DFT results

| Formula | Space group | Functional | Bulk modulus B [GPa] | lab value |
|---|---|---|---|---|
| O'3-sodium manganese(III) oxide | - | DFT-r2SCAN | 104 | - |
| BiRhSr | Pnma, No. 62 | r2SCAN+rVV10 | 68 | - |
| BaNa<sub>2</sub>S<sub>4</sub>Si | I-42m, No. 121 | DFT-r2SCAN | 37 | - |
| Mo2CoB2 | Immm | DFT-r2SCAN | 327 | - |
| CaZrGeO5 | P-1 | DFT-r2SCAN | 111 | - |
| AgReO4 | I41/a | r2SCAN+rVV10 | 56 | bulk modulus = 31 GPa |
| Mg2Ga2Se2S3 | P-3m1 | r2SCAN+rVV10 | 43 | - |
| MgSeO3 | Pnma | r2SCAN+rVV10 | 99 | - |
| Cu2In2Se3S | C2 | r2SCAN+rVV10 | 67 | - |
| GeLa<sub>7</sub>P<sub>5</sub> | C2/m, No. 12 | r2SCAN+rVV10 | 59 | - |
| Zr2GeTe | P63/mmc | DFT-r2SCAN | 103 | - |
| Fe<sub>3</sub>Pd<sub>8</sub> | C2/m, No. 12 | DFT-r2SCAN | 184 | - |
| bismuth iridate pyrochlore | - | DFT-r2SCAN | 205 | - |
| Sc4ZnAl3 | R-3m | DFT-r2SCAN | 82 | - |
| Pb<sub>2</sub>PoTe | R-3m, No. 166 | r2SCAN+rVV10 | 44 | - |
| CaNi<sub>6</sub>Si<sub>4</sub> | P-6m2, No. 187 | DFT-r2SCAN | 172 | - |
| ordered Cs<sub>0.75</sub>Rb<sub>0.25</sub>O<sub>2</sub> | I-42m, No. 121 | DFT-r2SCAN | 16 | - |
| diboron trioxide-II | - | DFT-r2SCAN | 174 | bulk modulus = 169 GPa (powder, synchrotron X-ray diffraction in a diamond anvil cell) |
| Ca2PdO4 | I4/mmm | DFT-r2SCAN | 143 | - |
| BaCuGe | P-6m2, No. 187 | DFT-r2SCAN | 51 | - |
| Cu<sub>3</sub>PS<sub>2</sub>Se<sub>2</sub> | Pmn2<sub>1</sub>, No. 31 | DFT-r2SCAN | 79 | - |
| Co5Ga | P-62m | DFT-r2SCAN | 205 | - |
| kesterite AgCuSe<sub>4</sub>SnZn | - | r2SCAN+rVV10 | 62 | - |
| AlIrMg<sub>2</sub> | F-43m, No. 216 | DFT-r2SCAN | 119 | - |